Calculated properties

tetragonal Ti₂Ru₄RhAl₃ [P4mm]; PW91; DOS near E_F (about ±0.2 eV) 0.470 states/eV per atom
CdMnSe2 [P3m1]; SevenNet-0 (machine-learned potential); lowest q = 0 optical phonon frequency ν_opt (minus sign if imaginary) 45.12 cm⁻¹
Ta2O5 [Cm], +4.5% shear strain between [100] and [010]; MACE-MPA-0 (machine-learned potential); elastic strain energy 2.438 meV per atom; tangential stress 1.627 GPa
monoclinic GeSiN₂O [P2₁], biaxial ε_∥ = -2.4%, (001) plane; PBE; m_e* 0.44 m_e
monoclinic Si₂CGe [Cm], ε_[100] = +1.2%, uniaxial; PBEsol; average volume per atom 15 Å³ per atom
GaP; GW (G0W0@PBE); theoretical band gap E_g 2.2 eV [measured: band gap = 2.24 eV (p-type)]
trigonal TiTa₂Nb₃N₆ [P3m1]; PBEsol; average volume per atom 10 Å³ per atom
rhombohedral BaB₂ZrO₆ [R3̄], biaxial ε_∥ = -3%, (0001) plane; PBEsol; theoretical lowest direct bandgap 4.687 eV
Ba2HfReO6 [P4/mmm]; PBE; DOS near E_F (about ±0.2 eV) 0.269 states/eV per atom
tetragonal ordered CdS₀.₅Se₀.₅ [P4̄m2]; GW (G0W0@PBE); theoretical band gap E_g 1.6 eV
monoclinic SnGeO₃ [C2/c]; PBE; average volume per atom 15 Å³ per atom
tetragonal VNbMo₂O₁₀ [P4mm]; optB88-vdW (remark: doubtful); DOS near E_F (about ±0.4 eV) 0.244 states/eV per atom; electron spin polarization in an energy window around E_F -10.61 %
lautite (CuAsS), biaxial ε_∥ = -1%, (010) plane; LDA; average volume per atom 18 Å³ per atom [measured: unstrained CuAsS (Pnma): volume = 19.37 Å³/atom (diffraction)]
orthorhombic MgSc₂SnO₆ [Imm2]; rigid-ion Morse (force field) (remark: without LO-TO splitting); maximum zone-center phonon frequency (no LO-TO splitting) 820 cm⁻¹
orthorhombic Sn₃Ge₂C [Imm2]; PET-OMat-S (machine-learned potential); G_Hill 32.70 GPa; Hill-averaged Young's modulus 82.34 GPa
tetragonal CoAgZn₂ [P4/mmm], +1% (001) biaxial strain, out-of-plane dimension fixed; PW91; lowest q = 0 optical phonon frequency ν_opt (minus sign if imaginary) 91.37 cm⁻¹